Calculated properties

Crystal & Symmetry & Case & Theory & Remark & V/N [Å3/atom] & expt. \\
\hline
CoPd7 & Fm-3m & - & DFT (PBEsol) & - & 14.2 & - \\
VPd$_{6}$In & P4/mmm, no. 123 & - & r²SCAN+D3(BJ) & - & 15.0 & - \\
SrHgGeSe$_{4}$ & Ama2, no. 40 & P = 3 GPa & r2SCAN meta-GGA & - & 26.4 & SrHgGeSe4 (Ama2) at ambient pressure: volume 27.61 Å³/atom (293 K, diffraction) \\
Eu6FeCoC8 & P-1 & - & DFT (PBEsol) & doubtful & 15.4 & - \\